Simulation summary

Crystal  Symmetry  experimental value  Functional  V/N [Å3/atom]
TiNiBi4PbBaSi12O36  P312, trigonal  -  r2SCAN meta-GGA  13
CdGeAs2N4  P21  -  r2SCAN+rVV10  15
HfY3N4  Cmmm, orthorhombic  -  r2SCAN meta-GGA  14
Ni3V2O8  P21/c  Ni3V2O8 (Cmce): volume = 10.65 Å³/atom (diffraction)  r2SCAN+U  11
Zr4SiCN4  R3m, rhombohedral  -  r2SCAN meta-GGA  12
Ni11Ge2BTe3  Amm2, orthorhombic  -  r2SCAN meta-GGA  15
AsP3S6  P-1, triclinic  -  HSE06+D3  21
WTiC2  R3m, rhombohedral  -  r2SCAN meta-GGA  10
Zr2Te2I  P-3m1, trigonal  -  r2SCAN+D4  28
Cs2InBi3  R3m  -  r2SCAN+rVV10  37
Au3Ti6N4  R3m  -  r2SCAN meta-GGA  12
CuKSe  Pnma, orthorhombic  CuKSe (P63/mmc): volume = 24.06 Å³/atom (diffraction)  r2SCAN+rVV10  25
Mg7GeV15O32H  P1, triclinic  -  r2SCAN+U  11
In32GeBi30Te  Pmm2  -  r2SCAN+rVV10  30
NaLiCdGeO4  Pc  -  r2SCAN meta-GGA  13
Na3Mg2SbO6  C2/m  -  r2SCAN meta-GGA  11
Sc5Ge2S3  I4/mmm, tetragonal  -  r2SCAN meta-GGA  19
AgTi2N  P4/nmm, tetragonal  -  r2SCAN meta-GGA  14
SeS3  P21, monoclinic  -  r2SCAN+rVV10  27
Ni2GeP  Pbca, orthorhombic  -  r2SCAN meta-GGA  13
delta-WO3  -  volume = 13.19 Å³/atom (diffraction)  r2SCAN meta-GGA  13
Sn7Co16Fe7HfP  F-43m, cubic  -  r2SCAN meta-GGA  13
Ti4C3N  R-3m  -  DFT-LDA  10
Ga2PtPr  Cmcm, orthorhombic  -  r2SCAN meta-GGA  20